Q: What does r2SCAN0 give for orthorhombic CaZrO3 (Pnma)?
A: The formation energy is -3.65 eV per atom.
In experiments on CaZrO3 (Pnma), the formation enthalpy is -1767 kJ/mol (298 K, Kubaschewski's thermochemical tables).

Q: What does revTPSS give for YMnO3 (P63cm)?
A: The Mn spin moment is 3.08 μ_B.
Experiment gives YMnO3 (P63cm) an ordered moment of 2.9 μB (hexagonal, for Mn, 30 K, neutron powder diffraction).

Task: estimate the RPBE result for YIG (Y3Fe5O12).
Answer: high-frequency dielectric constant ε∞ 8.44
In experiments on it, the electronic permittivity is 4.84 (garnet).

Q: What does PBE0 give for magnetite (Fe3O4) (Fd-3m, cubic)?
A: The computed bandgap is 1.60 eV.

Task: estimate the optB86b-vdW result for chalcopyrite LiInTe2.
Answer: V/N 33.4 Å³/atom

Task: estimate the BLYP result for inverse Heusler Fe2CoSi (F-43m).
Answer: magnetic moment 1.25 μB/atom
Measurements on Fe2CoSi (F-43m) find a saturation moment per atom of 1.22 μB (polycrystal, 5 K, SQUID magnetometry at 5 T).

Task: estimate the r²SCAN result for TlAsSe2 (P21/c, monoclinic).
Answer: energy required to separate the solid into free neutral atoms 2.79 eV per atom

Task: estimate the G0W0 from r2SCAN result for tellurantimony (Sb2Te3) (cell and ions relaxed in r2SCAN+rVV10).
Answer: computed Eg (direct) 0.45 eV

Q: What does vdW-DF3-opt2 give for 2H-MoSe2 (P63/mmc, hexagonal)?
A: The formation energy is -0.69 eV per atom.
As measured, it has a formation enthalpy of -234.4 kJ/mol (298 K, fluorine combustion calorimetry).

Q: What does SCAN give for Zn2P2S6 (C2/m, monoclinic)?
A: The formation energy is -0.51 eV per atom.

Q: What does BLYP give for orthorhombic Al2W3O12?
A: The highest Γ phonon frequency (with NAC) is 1002 cm-1.

Q: What does PBE0 give for orthorhombic CsPbBr3 (remark: of the electrons alone, at long wavelengths)?
A: The refraction index is 1.95 and the double refraction is 0.0246.

Task: estimate the r2SCAN with independent particles and HSE06's gap, where absorption reaches 1 per μm result for LiH (Fm-3m, cubic) (at the r²SCAN equilibrium geometry).
Answer: computed optical (excitonic) gap 3.97 eV

Task: estimate the rVV10 result for CeSi (Pnma).
Answer: unit-cell edge length a 8.246 Å, cell parameter along the b axis 3.913 Å and cell length c 5.920 Å
In the lab, it shows a = 8.3, b = 3.955, c = 5.952 Å (diffraction, on the paper's own axes).

Task: estimate the B3LYP result for D024 TiPd3 (P63/mmc).
Answer: formation energy -0.71 eV per atom
When TiPd3 (P63/mmc) is measured, the formation enthalpy is -260 kJ/mol (powder, direct synthesis calorimetry).

Q: What does r²SCAN give for LiGaO2 (Pna21, orthorhombic)?
A: The energy required to separate the solid into free neutral atoms is 4.71 eV per atom.

Task: estimate the revPBE+D3 result for NbSe3 (P21/m).
Answer: formation energy -0.70 eV per atom

Q: What does r²SCAN give for Li(H2SeO3)(HSeO3) (Pc, monoclinic)?
A: The formation energy is -1.10 eV per atom.
In experiments on it, the formation enthalpy is -1371.7 kJ/mol (single crystal, 298.15 K, solution calorimetry).

Task: estimate the revPBE+D3 result for monoclinic Ag3VO4.
Answer: V/N 14.3 Å³/atom
When it is measured, the volume is 14.55 Å³/atom (153 K, diffraction).

Task: estimate the rVV10 result for Heusler Pd2HfAl.
Answer: formation energy -0.78 eV per atom

Q: What does HSE give for B2 ScPt (Pm-3m, cubic)?
A: The V/N is 17.8 Å³/atom.
Measurements on it find a volume of 17.48 Å³/atom (diffraction).

Task: estimate the HSEsol result for CaNb2O6 (Pbcn, orthorhombic).
Answer: formation energy -3.03 eV per atom
When it is measured, the formation enthalpy is -2664 kJ/mol, or -3.068 eV/atom (powder, 298.15 K).

Q: What does rev-vdW-DF2 give for Cs3As (P63cm, hexagonal)?
A: The V/N is 46.3 Å³/atom.
In experiments on Cs3As (P63cm), the volume is 46.77 Å³/atom (293 K, diffraction).

Q: What does optB86b-vdW give for otavite (CdCO3) (R-3c, rhombohedral)?
A: The unit-cell edge length a is 4.974 Å and the cell length c is 16.186 Å.
In experiments on it, a = 4.921, c = 16.297 Å (powder XRD).